Calculated properties

Q: What does DFT-HSE06 give for orthorhombic Sc-Sn compound ScSn (Cmcm, no. 63)?
A: The density of states within about 0.2 eV of the Fermi energy is 0.445 states/eV per atom and the avg. Fermi velocity vF is 5.509 10⁵ m/s.

Q: What does HSE06+D3 give for Bi2STeF2 (P3m1)?
A: The min. optical phonon freq. at Γ (imag. as negative) is 20.94 cm⁻¹.

Task: estimate the DFT-PBEsol result for monoclinic SnAu2BaTe2Se2 (C2, no. 5) (remark: doubtful: it relaxed to a cell whose proportions differ from the given one's by over 8%).
Answer: formation energy -0.58 eV per atom

Q: What does DFT (LDA) give for cubic lithium silver selenide LiAgSe (F-43m, no. 216)?
A: The volume per atom is 18.4 Å³ per atom.

Task: estimate the PET-OMAD-S (machine-learned potential) result for Cu2SnGeP4 (I-4).
Answer: volume per atom 19.5 Å³ per atom

Q: What does PET-MAD-S 1.6 (machine-learned potential) give for Sn5Ge2Si3 (R3m)?
A: The K0 is 52 GPa.

Q: What does DFT-r2SCAN give for Ag2HgGeS3Te (Cm)?
A: The formation energy is -0.25 eV per atom.

In experiments on Ti (P63/mmc), the plasma energy is 2.52 eV (Drude fit by eye to infrared optical constants).
Q: What does DFT-PBEsol give for bcc Ti?
A: The density of states within about 0.2 eV of the Fermi energy is 2.174 states/eV per atom, the avg. Fermi velocity vF is 3.127 10⁵ m/s, the direction-averaged ωp is 6.144 eV and the orientation-averaged ρλ product is 4.597 10⁻¹⁶ Ω m².

Q: What does SCAN+rVV10 give for trigonal calcium zinc telluride Ca2ZnTe3 (P-3m1, no. 164)?
A: The volume per atom is 29.2 Å³ per atom.

Q: What does HISS give for tetragonal HgAg2SiSe4 (I-42m, no. 121)?
A: The calculated smallest valence-to-conduction band gap at the same k-point is 1.454 eV.

Q: What does MACE-MPA-0 (machine-learned potential) give for Ba2IrZnN (P4/mmm)?
A: The single-crystal elastic constant C44 is 16.27 GPa, the Hill-averaged Poisson ratio is 0.307, the polycrystalline P-wave velocity is 3.109 km s⁻¹, the aggregate shear-wave velocity VS is 1.639 km s⁻¹ and the Debye temperature from elastic wave velocities is 182.3 K.

Q: What does MACE-MPA-0+D3(BJ) (machine-learned potential) give for TlInH2S2 (P-1) (remark: doubtful: it relaxed to a cell whose proportions differ from the given one's by over 8%)?
A: The volume per atom is 25.2 Å³ per atom.